First-principles data

Task: estimate the SG4 result for C4Mo3Ta3 (space group P4mm) (remark: doubtful: it includes the strain energy of another functional's geometry).
Answer: E_f -0.36 eV per atom

Task: estimate the vdW-DF-cx result for AgF12P2 (space group P-1) (remark: doubtful: the average over energy may be far from the value at the Fermi level itself, and can even change the other way).
Answer: D(E) averaged from about 0.4 eV below to about 0.4 eV above EF 0.252 states/eV per atom

Task: estimate the DFT (LDA) result for Mg3Pt2Rh (10-10) (space group P-3m1) (film thickness 11.4 Å).
Answer: D(E) averaged from about 0.2 eV below to about 0.2 eV above EF 0.405 states/eV per atom

Q: What does r²SCAN+rVV10 give for ordered PbSe0.5Te0.5 (space group C2/m)?
A: The calculated energy band gap is 0.81 eV.
Measurements on PbSe0.5Te0.5 (alloy, Fm-3m) find a band gap of 0.3 eV (300 K, optical gap).

Q: What does HSE12s give for ordered InP0.5As0.5 (space group Cm)?
A: The calculated largest energy gap near the Fermi level is 0.880 eV and the calculated occupied-unoccupied gap is 0.880 eV.

Q: What does DFT (r2SCAN) give for Hg substituting for Al (site 1 of 5) in TiAl3 (space group I4/mmm) (4.17% Hg)?
A: The D(E) averaged from about 0.4 eV below to about 0.4 eV above EF is 0.392 states/eV per atom.

Q: What does r²SCAN+SOC give for AuPSr (11-20) (space group P-6m2) (film thickness 4.3 Å) (remark: doubtful: it includes the strain energy of another functional's geometry)?
A: The surface formation energy is 0.88 J/m2.

Q: What does r²SCAN+rVV10 give for a neutral hafnium-on-iron antisite (Hf_Fe) in FeHfIn5 (space group Pmmm) (28-atom supercell)?
A: The D(E) averaged from about 0.4 eV below to about 0.4 eV above EF is 0.454 states/eV per atom, the electron spin polarization in an energy window around EF is -8.54 %, the net magnetic moment of the simulation cell (spin only) is 2.362 μB and the max. atomic spin moment ms is 2.469 μB.

Task: estimate the r²SCAN0 result for a neutral tellurium interstitial (Te_i) in AgLaS2SrTe (space group Cmcm) (36-atom supercell).
Answer: calculated largest energy gap near the Fermi level 2.816 eV and calculated occupied-unoccupied gap 2.816 eV

Task: estimate the PBEsol+U result for CoSbSc4 (space group C2/c).
Answer: calculated energy band gap 0.00 eV

Task: estimate the DFT (PBEsol) result for Bi4SY5 (space group I4/m).
Answer: E_f -1.15 eV per atom

Task: estimate the hybrid DFT (HSE06) result for Au2CaIn8Ir2Sr3 (space group Cm).
Answer: calculated energy band gap 0.00 eV

Task: estimate the r²SCAN+rVV10 result for sulfur substituting for selenium (S_Se) (site 4 of 4) in MoSe2Te2Ti (space group P3m1) (1/12 substitution).
Answer: a 3.512 Å, c lattice constant 26.84 Å, average bond length at the dopant site (3 nearest neighbors) 2.434 Å and relative change in mean atomic volume -0.499 %

Q: What does DFT (PBEsol) give for lead substituting for copper (Pb_Cu) in AlCu2InS4 (space group I-42m) (1/8 substitution)?
A: The energy of substitution is 2.09 eV.

Q: What does hybrid DFT (HSE06) give for C4MoSi2Ta (11-20) (space group P3m1) (film thickness 6.3 Å) (remark: doubtful)?
A: The electron affinity is 4.36 eV.

Q: What does MACE-MPA-0 (machine-learned potential) give for HfNiSi2Ti (space group Pmc2_1)?
A: The G_VRH is 86.74 GPa, the Young's modulus (Voigt–Reuss–Hill average) is 220.4 GPa, the Γ-point frequency of the computational cell's topmost phonon branch is 378.6 cm-1, the formation energy referenced to the P4/mbm phases of Ti2NiSi2 and Hf2NiSi2 is -0.035 meV per atom, the VRH Poisson's ratio is 0.271 and the polycrystalline longitudinal sound velocity is 5.983 km/s.

Q: What does hybrid DFT (HSE06) give for the (11-20) surface of Na2ZrTeO6 (space group R-3) (8.3 Å film)?
A: The calculated direct band gap is 3.691 eV.

Q: What does r²SCAN0 give for AsCa4Cd2P3Zn2 (space group Pm)?
A: The calculated energy band gap is 2.09 eV.

Q: What does AM05 give for Cu3Hg4Pt (space group Pmmm) (remark: doubtful: it includes the strain energy of another functional's geometry)?
A: The E_f is 0.10 eV per atom.

Q: What does DFT (LDA) give for Ge4NbTa2VZr4 (space group C2/m) (remark: doubtful: it includes the strain energy of another functional's geometry)?
A: The E_f is -0.71 eV per atom.

Task: estimate the hybrid DFT (HSE06) result for CuGe2LaRh (space group I-4m2).
Answer: D(E) averaged from about 0.2 eV below to about 0.2 eV above EF 0.513 states/eV per atom

Task: estimate the HSEsol result for a free-standing 2D crystal of I2NbSeTe (space group C2/m) (1-layer slab).
Answer: calculated energy band gap 1.90 eV

Q: What does DD-r²SCANH give for a neutral sulfur-on-bromine antisite (S_Br) in Bi2BrS4Sc (space group C2/m) (48-atom supercell)?
A: The calculated largest energy gap near the Fermi level is 1.697 eV, the calculated occupied-unoccupied gap is 1.697 eV and the net magnetic moment of the simulation cell (spin only) is 1 μB.

Task: estimate the DFT (PBEsol) result for Ge4S2SeTe (010) (space group P2_1/m) (film thickness 3.9 Å).
Answer: valence band maximum below the vacuum level 4.84 eV

Q: What does DFT (r2SCAN) give for AsGaIn3PSb2 (space group Pm)?
A: The average distance d_avg from Sb to the 4 nearest atoms is 2.756 Å.

Q: What does DFT (r2SCAN) give for germanium substituting for gallium (Ge_Ga) in GaIr6Ru (space group P4/mmm) (1/4 substitution)?
A: The energy of substitution is 0.79 eV.

Task: estimate the DFT (r2SCAN) result for tin substituting for magnesium (Sn_Mg) (next to 2 Cu, 2 La and 8 Mg) in CuLaMg4 (space group P-62m) (1/24 substitution).
Answer: a 10.31 Å, c lattice constant 4.517 Å, average bond length at the dopant site (12 nearest neighbors) 3.114 Å and relative change in mean atomic volume -0.520 %

Task: estimate the HISS result for CaSn2Te3 (space group P-3m1).
Answer: calculated energy band gap 1.08 eV

Task: estimate the DFT (r2SCAN) result for CNRuV3 (space group C2) (remark: doubtful: the average over energy may be far from the value at the Fermi level itself, and can even change the other way).
Answer: D(E) averaged from about 0.4 eV below to about 0.4 eV above EF 0.629 states/eV per atom

Q: What does DFT (r2SCAN) give for silver substituting for calcium (Ag_Ca) in CaCuO2 (space group P4/mmm) (1/8 substitution)?
A: The energy of substitution is 6.71 eV.

Task: estimate the DFT (r2SCAN) result for the (001) surface of Rb2CrCl4 (space group I4/mmm) (7.9 Å film).
Answer: D(E) averaged from about 0.2 eV below to about 0.2 eV above EF 0.109 states/eV per atom, electron spin polarization in an energy window around EF 100 % and max. atomic spin moment ms 3.642 μB

Q: What does DFT (LDA) give for Cd substituting for In (site 2 of 4) in AuInSn (space group Cm) (1 in 12)?
A: The D(E) averaged from about 0.4 eV below to about 0.4 eV above EF is 0.370 states/eV per atom.